Computed values

CaCdF4 (P4/mmm), -0.8% isotropic strain within the (100) plane; revPBE; computed smallest valence-to-conduction band gap at the same k-point 4.475 eV
TiVFe2 (P4/mmm), -1% isotropic strain within the (001) plane; GGA-PBEsol; magnetic moment per atom 0.2 μ_B/atom
ZrTaGe2 (Pmm2), -1.6% uniaxial strain along [010]; GGA-PBE; N(E) within ~0.2 eV of E_F 0.522 states/eV per atom; strain-induced change in total energy 2.597 meV/atom; uniaxial stress (tension positive) -2.895 GPa
β-titanium; PET-OMat-S (machine-learned potential) (remark: doubtful: the cell is unstable against strain in DFT); modulus of rigidity (Hill average) 13.35 GPa; Young's modulus (Voigt–Reuss–Hill average) 38.23 GPa; single-crystal elastic constant C11 97.62 GPa; single-crystal elastic constant C12 92.08 GPa; single-crystal elastic constant C44 32.41 GPa [measured: shear modulus 15.3 GPa (β (bcc), 1273 K, average computed from measured single-crystal constants); Ti (P63/mmc): Young's modulus 107 GPa (>99% pure)]
ZrPtSi (Pnma); GGA-PBE; volume 17 Å^3/atom [measured: volume 16.17 Å³/atom (295 K, diffraction)]
scandium orthoniobate (P-4m2); GGA-PBEsol; volume 10 Å^3/atom
ordered Sc0.6Al0.4N (R-3m), +1.2% isotropic strain within the (0001) plane; GGA-PBEsol; strain perpendicular to the (0001) plane -0.471 %
ordered MoTe1.5S0.5, two-dimensional crystal, +2.4% equibiaxial in-plane strain; optB88-vdW (remark: doubtful); E_vac − E_VBM 4.8 eV
ordered In0.5Ga0.5As (P3m1); PW91; volume 27 Å^3/atom
lutetium tritelluride, two-dimensional crystal; r²SCAN (remark: without LO-TO splitting); top zone-centre optical mode 201 cm-1
SnPbSeTe (R3m); rVV10; ΔE_f -0.4 eV per atom
SnSi2O6 (C222), at 12 GPa; rigid-ion Morse (force field); volume 11 Å^3/atom
ZnTe, sheet; GGA-PBE; computed smallest valence-to-conduction band gap at the same k-point 0.789 eV
dhcp aluminium (P63/mmc), +3% isotropic strain within the (0001) plane; GGA-PBE; strain perpendicular to the (0001) plane -2.910 %
Hf2TiN2O (I4/mmm); GGA-PBEsol; lattice parameter a 3.146 Å; unit-cell edge length c 13.20 Å; crystallographic density D_x 11.41 g/cm3; average nearest-neighbor distance ⟨d_NN⟩ 2.179 Å
H2Sb2HfO6 (P-3m1); PBE+D3(BJ); volume 15 Å^3/atom
AgTe2Se (I4/mmm), -4.5% uniaxial strain along [001]; WC (remark: doubtful); N(E) within ~0.2 eV of E_F 0.505 states/eV per atom; strain-induced change in total energy 17.40 meV/atom
InTeI, two-dimensional crystal, +0.75% uniaxial strain along the shortest lattice vector; RPBE; E_vac − E_VBM 6.0 eV
TiGeSe4 (P2/m); rVV10; minimum optical phonon frequency ω_min at the Γ point (imaginary modes negative) -46.80 cm-1
CSi3 (P-4m2); r²SCAN; single-crystal elastic constant C44 126.2 GPa
15R-carborundum, +1.5% shear deformation between [0001] and [11-20]; PET-MAD-S 1.6 (machine-learned potential); strain-induced change in total energy 1.019 meV/atom; τ 2.163 GPa
W3GeSi5 (Fmm2), under 8 GPa; DFT-LDA; N(E) within ~0.2 eV of E_F 0.088 states/eV per atom
cubic perovskite CaMoO3 (Pm-3m), with the lattice vectors of SrMoO3; r²SCAN (remark: without LO-TO splitting); top zone-centre optical mode 627 cm-1
CdCoO3 (P4/mmm); GGA-PBEsol; N(E) within ~0.2 eV of E_F 0.580 states/eV per atom; spin polarization ratio near the Fermi energy -71.97 %; largest atomic spin magnetic moment 1.658 Bohr magnetons